DFT results

At the PBEsol level, ordered Ti0.6Zr0.4N (C2/m) shows a volume of 10.4 Å³/atom.
At the PBE level, alpha-CuInSe2 shows a volume of 25.5 Å³/atom. As measured, CuInSe2 (I-42d) has a volume of 24.29 Å³/atom (diffraction).
According to PBE, Y3ScHfZrO10 (Cm) has a volume of 15.3 Å³/atom.
According to MACE-MPA-0 (machine-learned potential), ordered Cd0.8Zn0.2Te (Imm2) has a volume of 35.3 Å³/atom.
According to r²SCAN, Zr3Ru3V2Si (P-6) has a volume of 16.4 Å³/atom.
At the PET-MAD-S 1.6 (machine-learned potential) level, wolframite-type ScTaO4 (P2/c) shows a volume of 11.6 Å³/atom.
At the MACE-MPA-0+D3(BJ) (machine-learned potential) level, MgHf2O5 (Cmcm) shows a volume of 13.3 Å³/atom.
At the PET-OMat-S (machine-learned potential) level, ZrSiC2 (Pmc21) shows a volume of 13.0 Å³/atom.
At the PBEsol level, ZrTiGe2Si2 (C2) shows a volume of 15.9 Å³/atom.
According to PET-OMat-S (machine-learned potential), PdPt3GeSi3 (Pm) has a volume of 15.6 Å³/atom.
According to SevenNet-0 (machine-learned potential), Si6CGe5 (Cm) has a volume of 19.5 Å³/atom.
At the r2SCAN+D3(BJ) level, Ruddlesden-Popper Ba2SnO4 (I4/mmm) shows a volume of 16.3 Å³/atom. Experiment gives Ba2SnO4 (I4/mmm) a volume of 16.17 Å³/atom (diffraction).
At the MACE-MPA-0 (machine-learned potential) level, Mg3ZnS4 (P-6m2) shows a volume of 21.1 Å³/atom.
According to PBE, HfZrTi2N4O2 (P1) has a volume of 11.8 Å³/atom.
At the PET-OMAD-S (machine-learned potential) level, Ti3Ta3Ru4Cu2 (P-3m1) shows a volume of 14.7 Å³/atom.
At the PBEsol level, CdP2 (I4122) shows a volume of 21.6 Å³/atom. In experiments on CdP2 (Pna21), the volume is 23.07 Å³/atom (diffraction).
At the PET-OMat-S (machine-learned potential) level, TiVO4 (Cm) shows a volume of 12.2 Å³/atom.
At the SevenNet-0 (machine-learned potential) level, Pb2SnS2Se (P3m1) shows a volume of 27.4 Å³/atom.
At the PBEsol level, vacancy-ordered double perovskite Cs2TeI6 shows a volume of 43.5 Å³/atom.
According to PBE, rock-salt NbC (Fm-3m) has a volume of 11.3 Å³/atom. Experiment gives NbC (Fm-3m) a volume of 11.16 Å³/atom (diffraction).
According to PET-OMat-S (machine-learned potential), Cu3Sn (Pmmn) has a volume of 14.5 Å³/atom. Measurements on it find a volume of 14.05 Å³/atom (diffraction).
At the MACE-MPA-0 (machine-learned potential) level, bcc Hg shows a volume of 29.7 Å³/atom. Experiment gives Hg (P21/c) a volume of 45.13 Å³/atom (diffraction).
At the CHGNet 0.3.0+D3(BJ) (machine-learned potential) level, chalcopyrite MgSiAs2 (I-42d) shows a volume of 22.9 Å³/atom.
At the CHGNet 0.3.0 (machine-learned potential) level, In2O3 (C2/m) shows a volume of 13.8 Å³/atom. Experimentally, In2O3 (R-3c) has a volume of 12.61 Å³/atom (diffraction).
At the PBEsol level, ordered AlP0.25As0.75 (I-42m) shows a volume of 22.3 Å³/atom.
According to PET-MAD-S 1.6 (machine-learned potential), CaCuP (P63/mmc) has a volume of 18.3 Å³/atom.
At the PBE level, Pt2Mo-type VNi2 shows a volume of 11.5 Å³/atom. As measured, it has a volume of 11.57 Å³/atom (diffraction).
At the PBEsol level, ordered Ge1.5Si1.5N4 (P-6) shows a volume of 11.4 Å³/atom.
At the PBE+D3(BJ) level, SnPtS2Se2 (C2/m) shows a volume of 21.2 Å³/atom.
At the r2SCAN+rVV10 level, FeB-type TiSi (Pnma) shows a volume of 14.7 Å³/atom.
At the PBE+D3(BJ) level, TaNbWS6 (Cm) shows a volume of 18.1 Å³/atom.
At the LDA level, Pb2TeSe (P4/mmm) shows a volume of 29.6 Å³/atom.